Computed values

LiCoAs [P4/nmm], (001) surface, 12.1 Å film by PBEsol -> average nearest-neighbor distance ⟨d_NN⟩ 2.433 Å, separation of the closest pair of atoms 2.315 Å
(111) antifluorite potassium sulfide surface, d_slab = 4.2 Å by vdW-DF-cx (remark: doubtful: it includes the strain energy of another functional's geometry) -> γ_surf 0.27 J/m2
TaNbCo₆ [P4/mmm, No. 123] by PBE -> a 3.631 Å, c 7.262 Å
GaS (gallium(II) sulfide) [R3̄m, No. 166], 2D sheet, 1 layer thick by LDA -> theoretical band gap 2.57 eV; vs measured: GaS (3-layer polytype, R-3m): band gap 2.55 eV (film, room-temperature photoluminescence)
Cd₂Zn₃S₅ [Cm, No. 8], Mg-for-Zn substitution (site 2 of 3), site fraction 1/9 by PBEsol -> a 6.785 Å, b-axis length 3.917 Å, c 16.34 Å, average distance from the dopant site to its 4 nearest neighbors 2.451 Å, relative variation of the volume per atom 1.116 %
pyrolusite (manganese dioxide), (100) slab, d_slab = 11.1 Å by PBEsol (remark: not the ground state; doubtful: it includes the strain energy of another functional's geometry) -> γ_surf 1.10 J/m2
alpha-GeSe [Pnma], sheet, 1 layer by r2SCAN -> ionization potential (IP) 4.59 eV; vs measured: GeSe (orthorhombic layered, Pnma): ionisation energy 5.48 eV (XPS)
Zn₂SiO₄ (zinc silicate) [I4̄2d, No. 122], neutral Zn vacancy, 28-atom simulation cell by r2SCAN -> theoretical largest energy gap near the Fermi level 3.492 eV, theoretical occupied-unoccupied gap 0.000 eV; vs measured: undoped Zn2SiO4 (willemite, R-3): band gap 5.4 eV
ScGa2AlO6 [R3], neutral Sc vacancy, 40-atom cell by PBE -> total spin moment per cell 3 μB, largest on-site spin moment 0.430 μB
Ga2TeSe, sheet by PBE -> a 3.988 Å, b-axis length 23.27 Å, thickness t measured between outermost atomic centres 5.327 Å
WSeTe [P6₃mc, No. 186] by HSE06@PBE -> theoretical lowest direct band-gap energy E_dir 1.874 eV
PbCO₃ (lead carbonate), slab model of the (010) surface, thickness: approx. 8 Å by HSE06@PBE -> theoretical lowest direct band-gap energy E_dir 5.123 eV